Computed values

K2SeSO8 (P1, #1)
functional: DFT (PBEsol)
mean high-frequency relative permittivity: 2.429
n_avg (long-wavelength limit, mean over directions): 1.559

In3Al2P4As (C2, #5)
functional: DFT (PBEsol)
remark: doubtful
mean high-frequency relative permittivity: 10.25
n_avg (long-wavelength limit, mean over directions): 3.201

ZnIn2Se2S2 (Cmm2, #35)
functional: DFT (PBEsol)
remark: doubtful
mean high-frequency relative permittivity: 7.348
n_avg (long-wavelength limit, mean over directions): 2.711

Cs4Bi2O5 (Cm, #8)
functional: DFT (PBEsol)
mean high-frequency relative permittivity: 3.537
n_avg (long-wavelength limit, mean over directions): 1.881

RbKSe5 (Cm, #8)
functional: HLE16
mean high-frequency relative permittivity: 6.054
n_avg (long-wavelength limit, mean over directions): 2.461

BaAgCuS2 (Cmme, #67)
functional: DFT (PBEsol)
remark: doubtful
mean high-frequency relative permittivity: 8.191
n_avg (long-wavelength limit, mean over directions): 2.862

GaSeS (P1, #1)
functional: DFT (PBEsol)
remark: doubtful
mean high-frequency relative permittivity: 8.793
n_avg (long-wavelength limit, mean over directions): 2.965

Li3AlGa2O6 (C2/m)
functional: AK13
mean high-frequency relative permittivity: 3.124
n_avg (long-wavelength limit, mean over directions): 1.768

GaAl2As2Sb (Imm2, #44)
functional: EV93
mean high-frequency relative permittivity: 10.40
n_avg (long-wavelength limit, mean over directions): 3.224

zinc-blende AlAs (F-43m, #216)
functional: DFT (PBEsol)
mean high-frequency relative permittivity: 9.545
n_avg (long-wavelength limit, mean over directions): 3.090
birefringence (ne − no): 0.000
measured: electronic permittivity 8.16, refractive index 3.2 (sphalerite, at 540 nm)

YScC3N6 (Cm, #8)
functional: DFT (PBEsol)
mean high-frequency relative permittivity: 5.246
n_avg (long-wavelength limit, mean over directions): 2.290

YGaAlN3 (Imm2, #44)
functional: DFT (PBEsol)
mean high-frequency relative permittivity: 6.393
n_avg (long-wavelength limit, mean over directions): 2.529

LiSc2BiO6 (R3, #146)
functional: DFT (PBEsol)
mean high-frequency relative permittivity: 5.112
n_avg (long-wavelength limit, mean over directions): 2.261

Mg2AgInS4 (Cm)
functional: DFT (PBEsol)
remark: doubtful
mean high-frequency relative permittivity: 6.012
n_avg (long-wavelength limit, mean over directions): 2.452

Cd2Hg2SiGeSe8 (C2, #5)
functional: DFT (PBEsol)
remark: doubtful
mean high-frequency relative permittivity: 9.482
n_avg (long-wavelength limit, mean over directions): 3.079

Li2SeO4 (P4122, #91)
functional: DFT (PBEsol)
mean high-frequency relative permittivity: 3.646
n_avg (long-wavelength limit, mean over directions): 1.910
birefringence (ne − no): 0.088

Zr2GeSiO8 (P2/m)
functional: DFT (r2SCAN)
mean high-frequency relative permittivity: 4.336
n_avg (long-wavelength limit, mean over directions): 2.082

LiAgUF8 (I-4m2)
functional: DFT (PBEsol)
remark: doubtful
mean high-frequency relative permittivity: 4.151
n_avg (long-wavelength limit, mean over directions): 2.037

Mg2AlGa3O8 (Cm)
functional: DFT (r2SCAN)
mean high-frequency relative permittivity: 3.404
n_avg (long-wavelength limit, mean over directions): 1.845

NaAgGaAlO4 (I-4, #82)
functional: DFT (PBEsol)
mean high-frequency relative permittivity: 3.702
n_avg (long-wavelength limit, mean over directions): 1.924

Hg3STe2 (C2)
functional: DFT (PBEsol)
remark: doubtful
mean high-frequency relative permittivity: 14.44
n_avg (long-wavelength limit, mean over directions): 3.800

Th2Pb2IBr11 (P1, #1)
functional: DFT (r2SCAN)
mean high-frequency relative permittivity: 4.026
n_avg (long-wavelength limit, mean over directions): 2.006

RbK2ReO4 (I-4)
functional: DFT (PBEsol)
mean high-frequency relative permittivity: 3.173
n_avg (long-wavelength limit, mean over directions): 1.781